Computed values

When La$_{4}$Zn$_{3}$Bi$_{8}$ (No. 121) is calculated with r²SCAN, the shear modulus is 28 GPa and the Young's modulus is 71 GPa.
When CaNi$_{2}$Al (No. 194) is calculated with r²SCAN, the shear modulus is 34 GPa and the Young's modulus is 87 GPa.
When CaY$_{2}$Ge$_{4}$O$_{12}$ (No. 125) is calculated with r2SCAN+rVV10, the shear modulus is 59 GPa and the Young's modulus is 153 GPa.
We ran r²SCAN on Sr$_{2}$Ir$_{2}$Ge (No. 71) and found that its shear modulus is 37 GPa and its Young's modulus is 97 GPa.
We ran r²SCAN on Mn$_{24}$Fe$_{5}$ (No. 42) and found that its shear modulus is 45 GPa and its Young's modulus is 111 GPa.
We ran r²SCAN on ZrMoAl (No. 38) and found that its shear modulus is 66 GPa and its Young's modulus is 172 GPa.
When SrCd$_{2}$In (No. 38) is calculated with r²SCAN, the shear modulus is 24 GPa and the Young's modulus is 61 GPa.
When MgBe$_{2}$N$_{2}$ (No. 164) is calculated with r2SCAN+rVV10, the shear modulus is 184 GPa and the Young's modulus is 423 GPa.
We ran r²SCAN on YRhGe2 (Immm) and found that its shear modulus is 55 GPa and its Young's modulus is 143 GPa.
We ran r²SCAN on Ho3Sc2S7 (Cm) and found that its shear modulus is 48 GPa and its Young's modulus is 121 GPa.
When Ti$_{5}$Al$_{2}$Sn (No. 139) is calculated with r²SCAN, the shear modulus is 70 GPa and the Young's modulus is 175 GPa.
We ran r2SCAN+rVV10 on AgCuMgSiTe4 (I-4) and found that its shear modulus is 18 GPa and its Young's modulus is 48 GPa.
We ran r2SCAN+U on SnV$_{3}$O$_{8}$ (No. 1) and found that its shear modulus is 99 GPa and its Young's modulus is 257 GPa.
We ran r²SCAN on ZrMnFe (No. 38) and found that its shear modulus is 76 GPa and its Young's modulus is 185 GPa.
We ran r2SCAN+rVV10 on ZnBe2Se3 (Cmc21) and found that its shear modulus is 45 GPa and its Young's modulus is 113 GPa.
We ran r²SCAN on Heusler Co$_{2}$TiAl and found that its shear modulus is 123 GPa and its Young's modulus is 299 GPa.
We ran r²SCAN on Pd$_{4}$Sn (No. 87) and found that its shear modulus is 39 GPa and its Young's modulus is 109 GPa.
When Zr$_{2}$ZnAl$_{3}$ (No. 194) is calculated with DFT-LDA, the shear modulus is 94 GPa and the Young's modulus is 227 GPa.
When NdPd₃Se₄ (Pm3̄n) is calculated with r²SCAN, the shear modulus is 26 GPa and the Young's modulus is 70 GPa.
We ran r²SCAN on PbIn3O6 (R-3) and found that its shear modulus is 51 GPa and its Young's modulus is 136 GPa.
We ran r²SCAN on MnAl$_{2}$Si (No. 194) and found that its shear modulus is 85 GPa and its Young's modulus is 210 GPa.
When Nb$_{3}$P$_{2}$ (No. 83) is calculated with r2SCAN+rVV10, the shear modulus is 113 GPa and the Young's modulus is 286 GPa.
When chromium aluminum carbide MAX phase is calculated with r²SCAN, the shear modulus is 134 GPa and the Young's modulus is 317 GPa. Experimentally, it has a shear modulus of 121 GPa (ceramic) and a Young's modulus of 288 GPa.
When YCu$_{3}$O$_{2}$(SeO$_{3}$)$_{2}$Cl (No. 59) is calculated with r2SCAN+U, the shear modulus is 35 GPa and the Young's modulus is 94 GPa.
When CaAl2Se4 (Cccm) is calculated with r2SCAN+rVV10, the shear modulus is 23 GPa and the Young's modulus is 58 GPa.
When Y$_{3}$MnO$_{7}$ (No. 20) is calculated with r²SCAN, the shear modulus is 85 GPa and the Young's modulus is 215 GPa.
We ran r2SCAN+rVV10 on BaZnBiAs (No. 139) and found that its shear modulus is 30 GPa and its Young's modulus is 74 GPa.
We ran GGA-PBEsol on Mg$_{3}$NiRh$_{2}$ (No. 65) and found that its shear modulus is 59 GPa and its Young's modulus is 152 GPa.
We ran r2SCAN+rVV10 on MgHgSn$_{2}$As$_{4}$ (No. 82) and found that its shear modulus is 25 GPa and its Young's modulus is 64 GPa.
We ran r2SCAN+rVV10 on tetragonal thallium indium diselenide and found that its shear modulus is 16 GPa and its Young's modulus is 42 GPa.
We ran r2SCAN+rVV10 on Na$_{2}$Ba$_{3}$ (No. 139) and found that its shear modulus is 5 GPa and its Young's modulus is 12 GPa.
When Y2Zr2N3 (R-3m) is calculated with r²SCAN, the shear modulus is 52 GPa and the Young's modulus is 140 GPa.